First-principles data

- Pd3Pt2 (I4/mmm): r2SCAN meta-GGA volume 15.1 Å³/atom
- 1T-zirconium diselenide: r²SCAN+D4 volume 26.1 Å³/atom
- monoclinic Cu2SiS3: HSE06 hybrid DFT calculated least direct gap 2.46 eV [measured: band gap = 2.56 eV (powder)]
- MgGa2Te4 (I-4), (1 1 0) facet: r²SCAN+rVV10 (remark: may be polar) surface energy 0.57 J/m2
- Sr4Cu2O7 (C2/m), temperature: 300: r²SCAN+U lattice thermal conductivity along c at 300 K by the Boltzmann equation in r2SCAN+U 2.62 W/(m K)
- NiSn(BO3)2 (R-3): r2SCAN meta-GGA volume 9.4 Å³/atom
- OsTe2 (Pnnm): r2SCAN meta-GGA lattice thermal conductivity in its best direction at 300 K by the Boltzmann equation in r2SCAN 38.82 W/(m K)
- SrGa4O7 (C2/c): r²SCAN0 volume 14.0 Å³/atom [measured: volume = 14.11 Å³/atom (diffraction)]
- molybdenum diboride (P63/mmc), spin-orbit: if heavy: phonons alone in r²SCAN, at 300 K phonon-limited resistivity at 300 K in r2SCAN, with any correction for spin-orbit coupling 13.68 μΩ cm, mean free path of electrons at 300 K in r2SCAN, with any correction for spin-orbit coupling 17.1 nm
- SrSb4O11 (P6322), (21-30) surface: r2SCAN meta-GGA surface energy 1.38 J/m2
- ScMg2Ge2 (P-3m1): r2SCAN meta-GGA spin polarisation of the current, negative for the minority spin 0.00 %, lowest plasma frequency of any direction 4.34 eV, highest plasma frequency of any direction 4.70 eV, resistivity times mean free path 17.3 10⁻¹⁶ Ω m², resistivity times mean free path, along the best axis 16.2 10⁻¹⁶ Ω m², resistivity times mean free path, along the worst axis 18.0 10⁻¹⁶ Ω m²
- cavoite (CaV3O7), temperature: 300: HSE06 hybrid DFT (remark: without scattering by spins) lattice thermal conductivity in its best direction at 300 K by the Boltzmann equation in HSE06 6.60 W/(m K), mean lattice thermal conductivity with one isotope of each element at 300 K by the Boltzmann equation in HSE06 5.05 W/(m K), lattice thermal conductivity along a at 300 K by the Boltzmann equation in HSE06 2.01 W/(m K), lattice thermal conductivity along b at 300 K by the Boltzmann equation in HSE06 6.60 W/(m K), lattice thermal conductivity along c at 300 K by the Boltzmann equation in HSE06 6.33 W/(m K)
- La2Zn2O5 (Pnma): r2SCAN meta-GGA formation energy -2.72 eV/atom
- pseudowollastonite-type strontium germanate: r2SCAN meta-GGA lattice thermal conductivity along a at 300 K by the Boltzmann equation in r2SCAN 1.97 W/(m K), lattice thermal conductivity along b at 300 K by the Boltzmann equation in r2SCAN 1.90 W/(m K), lattice thermal conductivity along c at 300 K by the Boltzmann equation in r2SCAN 2.55 W/(m K), free path beyond which half of the heat is carried at 300 K by the Boltzmann equation in r2SCAN 27.5 nm, mean lattice thermal conductivity with one isotope of each element at 300 K by the Boltzmann equation in r2SCAN 2.22 W/(m K), share of the heat-carrying phonons' scattering that is by four-phonon collisions at 300 K by the Boltzmann equation in r2SCAN 8.0 %
- ScAsO3 (R3m): HSE06 hybrid DFT formation energy -2.44 eV/atom
- ordered Sc1.5In0.5N (P63/mmc): r2SCAN meta-GGA product of λ and the phonons' mean square energy in r2SCAN, with any correction for spin-orbit coupling 357 meV², logarithmic mean energy of the phonons that couple in r2SCAN, with any correction for spin-orbit coupling 24.0 meV